According to r2SCAN+rVV10, rhombohedral lead tantalum ruthenium oxide Pb₂TaRuO₆(11-20) (#148) (11.3 Å thin film) has a largest atomic spin magnetic moment of 0.675 μB.
At the PBEsol level, the Cu_Ru defect (site 1 of 4) in hexagonal Ru-Ir compound Ru₇Ir₃ (#187) (x_Cu = 4.76%) shows a D(E) averaged from about 0.4 eV below to about 0.4 eV above EF of 0.887 states/eV per atom.
At the PBEsol level, tetragonal Ta-W-Pt compound Ta₅W₄Pt(101) (#123) (12.7 Å thin film) shows a surface energy per unit area of 3.45 J m⁻².
According to PBEsol, orthorhombic lead tin sulfide PbSnS₂(100) (#59) (8.2 Å thin film) has an E_vac − E_VBM of 4.50 eV.
At the r²SCAN level, rock-salt quicklime (#225) shows a mean atomic volume of 13.8 A^3/atom. Experimentally, it has a volume of 13.92 Å³/atom (300 K, diffraction).
At the MS1 level, a (110) film of Mg4In3Ga2 (about 8 Å thick (on the ordered crystal's own axes)) shows a calculated energy band gap of 0.00 eV.
At the HSE06 level, tetragonal Zr-In compound ZrIn₂(001) (#141) (20.3 Å thin film) shows a work function Φ of 3.82 eV.
At the HSE06 level, rhombohedral Fe-Co-Ni compound Fe₂CoNi(11-20) (#160) (3.7 Å thin film) (remark: doubtful: it includes the strain energy of another functional's geometry) shows a surface energy per unit area of 1.81 J m⁻².
At the SOGGA11 level, the Cu_Ni defect in orthorhombic magnesium nickel oxide MgNiO₂ (#47) (1-in-8 replacement) (remark: doubtful: it includes the strain energy of another functional's geometry) shows an energy of substitution of 0.59 eV.
At the HSE06 level, the neutral v_Pd defect in cubic Sc-Pd-Ag compound Sc₂PdAg (#225) (32-atom cell, chemical potentials of the pure elements) (remark: doubtful: it includes the strain energy of another functional's geometry) shows a formation energy E_f of 2.86 eV.
According to PBEsol+DMFT, rhombohedral Sr-Ca-Ni compound SrCa₂Ni₉ (#166) has a largest persistent d-electron local moment in the paramagnet of 0.267 μB, a largest unscreened (instantaneous) d-shell local moment of 0.981 μB and a quasiparticle mass enhancement factor m*/mb of 1.965.
At the r²SCAN level, the Sc_Ca defect in scheelite-type calcium molybdate (#88) (1-in-8 replacement) shows an energy of substitution of 0.58 eV.
According to PBEsol, the Mn_Pt defect in tetragonal Pt-Pd-Cu-Sn compound PtPdCuSn (#119) (1-in-8 replacement) has an energy of substitution of 1.08 eV.
According to PBEsol, orthorhombic yttrium rhodium germanide YRhGe(110) (#62) (5.4 Å thin film) has a work function Φ of 3.59 eV.
According to r²SCAN, H substituting for O (3-fold site) in BaSi4O9 (P-6c2) (1 in 18) has a calculated widest band gap in the vicinity of the Fermi level of 4.561 eV and a calculated HOMO-LUMO gap of 0.108 eV.
At the HSE06 level, rhombohedral hafnium telluride Hf₂Te₃(10-10) (#148) (7.9 Å thin film) shows a calculated energy band gap of 0.00 eV.